With DFT (LDA), we obtain for Cs6OTe2 (Fm-3m, #225) a calculated electronic band gap of 1.77 eV.

With DFT-HSE06, we obtain for calcium zinc oxysulfide (CaZnOS) (P63mc, #186) a calculated electronic band gap of 3.96 eV. As measured, CaZnOS (P63mc) has a band gap of 3.7 eV (hexagonal).

With DFT-r2SCAN, we obtain for YMn2Ga2C (P4/mmm, #123) (under uniaxial strain of -3% in the [100] direction, other dimensions fixed) a calculated electronic band gap of 0.00 eV.

With DFT (LDA), we obtain for RbSnP (R3m) a direction-averaged hole mass mh (harmonic mean) of 0.284 m_e.

Calculations on MgGeS2 (R-3m, #166) with AM05 yield a formation enthalpy of -0.82 eV atom⁻¹.

Calculations on Zn4STe3 (P3m1, #156) with DFT-r2SCAN yield a lowest zone-centre optic mode frequency (negative when imaginary) of 35.80 1/cm.

With PET-OMAD-S+D3(BJ) (machine-learned potential), we obtain for rock-salt magnesium selenide a formation enthalpy of -1.30 eV atom⁻¹. Experiment gives MgSe (Fm-3m) a formation enthalpy of -272 kJ/mol, or -1.41 eV/atom (NaCl type (B1), 298 K).

Calculations on Al5PAs4 (I-4m2, #119) with evGW0@PBEsol yield a calculated lowest direct band-gap energy E_dir of 2.060 eV.

With DFT (LDA), we obtain for HfSnS2Se2 (Pm, #6) (remark: doubtful: it includes the strain energy of another functional's geometry) a formation enthalpy of -0.90 eV atom⁻¹.

With DFT-r2SCAN, we obtain for PdCl3F (Cm, #8) a formation enthalpy of -0.63 eV atom⁻¹.

With DFT-PBEsol, we obtain for Mn3Ge (I4/mmm, #139) (+1% (100) biaxial strain, out-of-plane dimension fixed) (remark: not the ground state; without LO-TO splitting) an ω_max(Γ) of 307 1/cm.

With DFT-r2SCAN, we obtain for MgZrP2 (R-3m) a calculated electronic band gap of 0.00 eV.

With DFT-PBEsol, we obtain for BeHF (I212121, #24) a cell volume per atom of 10.5 Å3/atom.

With DFT-r2SCAN, we obtain for La2NiSb (Amm2, #38) a mean density of states in a window of roughly ±0.2 eV centred on EF of 0.886 states/eV per atom and a mean Fermi speed of 2.231 10⁵ m/s.

Calculations on platinum silicide (PtSi) (C2/m, #12) with DFT-r2SCAN yield a cell volume per atom of 16.2 Å3/atom. Measurements on PtSi (Pnma) find a volume of 14.95 Å³/atom (diffraction).

With PET-MAD-S 1.6 (machine-learned potential), we obtain for Sc2HfAu2 (P-3m1, #164) a bulk modulus B0 of 107 GPa.

Calculations on AgCdGaSe3 (Cm) with DFT-PBEsol yield a cell volume per atom of 25.6 Å3/atom.

Calculations on Sr2Ru2NiIrAs4 (C222, #21) (-3.6% (010) biaxial strain, out-of-plane dimension fixed) with DFT-r2SCAN (remark: without LO-TO splitting) yield an ω_max(Γ) of 310 1/cm.

Calculations on ThTeF2 (Pmmn, #59) (uniaxially strained by -2.4% along [001]) with DFT-r2SCAN yield an E_strained − E_unstrained of 2.983 meV/atom and a uniaxial stress (+ tensile, − compressive) of -2.042 GPa.

Calculations on P2O2S (P-3m1, #164) with DFT-PBEsol yield a formation enthalpy of -0.59 eV atom⁻¹.

With PET-MAD-S 1.6 (machine-learned potential), we obtain for MgAg2Al2 (C2/m, #12) a cell volume per atom of 17.4 Å3/atom.

With HISS, we obtain for Rh2PtNiAl4 (R-3m, #166) a calculated electronic band gap of 0.00 eV.

With DFT (LDA), we obtain for Ga2Al5As2Sb5 (R3m, #160) a formation enthalpy of -0.19 eV atom⁻¹.

With TPSS, we obtain for Mg4CdTe5 (I-4m2, #119) a calculated electronic band gap of 2.12 eV.